Computed values

* Hg2TeSe in P-4m2: DFT (PBEsol) mass density 7.943 g/cc, mean nearest-neighbour (NN) spacing 2.716 Å, avg. distance from Te to its 4 NNs 2.799 Å, avg. distance from Se to its 4 NNs 2.689 Å
* MgZn4O5 in I-4, (100) surface, 3.6 Å film: DFT (PBE) (remark: doubtful: it includes the strain energy of another functional's geometry) surface energy γ 1.96 J m-2
* Zr₂CN in P4/mmm: r2SCAN meta-GGA near-Fermi-level density of states (DOS, window half-width ≈ 0.4 eV) 0.228 states/eV per atom
* In₂SeS in P6₃mc: PW91 harmonic average of the effective mass of holes over crystal directions 0.193 m0
* WMoS₂Te₂ in P6̄m2: rev-vdW-DF2 E_form -0.47 eV/atom
* Ti₂VFe₃ in P3̄m1: DFT-LDA (remark: doubtful) near-Fermi-level density of states (DOS, window half-width ≈ 0.4 eV) 0.809 states/eV per atom, DOS spin polarization near E_F 22.78 %
* Be₅Sc in P6/mmm, neutral Be vacancy (VBe) (6-fold site), supercell of 36 atoms: r2SCAN meta-GGA near-Fermi-level density of states (DOS, window half-width ≈ 0.4 eV) 0.288 states/eV per atom
* Al₂SeS in R3m, freestanding sheet, layer count 2: MS2 ionization potential 6.10 eV
* marcasite FeTe2 in Pnnm, (010) surface, 12.3 Å film: r2SCAN meta-GGA (remark: doubtful) calculated band gap 0.00 eV [observed: bulk FeTe2 (marcasite, Pnnm): band gap 0.92 eV (polycrystal, thermal gap, from data above 600 K)]
* scotlandite (PbSO₃): r2SCAN meta-GGA E_form -1.41 eV/atom [observed: PbSO3 (phase not stated): formation enthalpy -669.9 kJ/mol (298 K)]
* 2H-WTe₂ in P6₃/mmc, freestanding sheet, layer count 2: optB88-vdW electron affinity (EA) 3.79 eV
* Hf₃ZrSe₅Te₃ in Pm, I incorporated on the Se sublattice (ISe) (site 2 of 5), substitution level 1/10: PBE+D3(BJ) energy of substitution 0.16 eV
* NiO in R-3m, P substituting for O, 1 in 14: HSE03 (remark: doubtful) calculated largest gap near E_F 1.879 eV, total magnetic moment per cell 0.000 Bohr magnetons, largest local spin magnetic moment μ_spin 1.643 Bohr magnetons [observed: undoped NiO (R-3m): band gap 4.0 eV (powder, O K-edge x-ray emission and absorption)]
* TiGeSi in C2/c: DFT (PBE) E_form -0.47 eV/atom
* GaAlN₂(112̄0) surface in R3m, 6.3 Å slab: PBE0@PBE electron affinity (EA) 3.07 eV
* AuCuIn₄(100) surface in I422, 6.8 Å slab: PET-MAD-S 1.6 (machine-learned potential) surface energy γ 0.56 J m-2
* HfSeTe in P3m1: MS2 near-Fermi-level density of states (DOS, window half-width ≈ 0.2 eV) 0.200 states/eV per atom, ⟨v_F⟩ 4.138 10⁵ m/s
* Ga₂AsSb(112̄0) surface in P3m1, 6.3 Å slab: DFT (PBE) calculated band gap 0.55 eV [observed: bulk GaAs0.5Sb0.5 (alloy, F-43m): band gap 0.81 eV]
* ZnTiO₂Cl₂ in Pmm2, freestanding sheet, layer count 3: MACE-MPA-0+D3(BJ) (machine-learned potential) cleavage energy 0.19 J m-2
* scheelite-type PbMoO₄: r2SCAN meta-GGA (remark: doubtful: it includes the strain energy of another functional's geometry) E_form -2.02 eV/atom [observed: formation enthalpy -1051.9 kJ/mol (wulfenite, 298.15 K)]
* Ca₄CTeI₂(010) surface in C2/m, 4.2 Å slab: DFT (PBE) mean nearest-neighbour (NN) spacing 2.618 Å, distance between the top and bottom atomic planes of the slab 3.100 Å, separation of the closest pair of atoms 2.287 Å
* rhombohedral graphite (C), B on a lattice site (BC), (0001)-oriented, in-plane biaxial strain of -0.75%, 1 of 32 sites doped: DFT (PBE) calculated E_gap (HOMO-LUMO) 0.000 eV
* MgCd₃, (111) thin film, ~10 Å thick, outermost Cd replaced by Pd: DFT (PBEsol) (remark: doubtful) near-Fermi-level density of states (DOS, window half-width ≈ 0.2 eV) 0.440 states/eV per atom
* K₄ICl₃ in Pm3̄m, neutral K vacancy (VK) (next to 6 Cl), supercell of 32 atoms: r2SCAN meta-GGA average outward movement of the atoms coordinating the defect site 0.201 Å, maximum atomic displacement in the host lattice 0.201 Å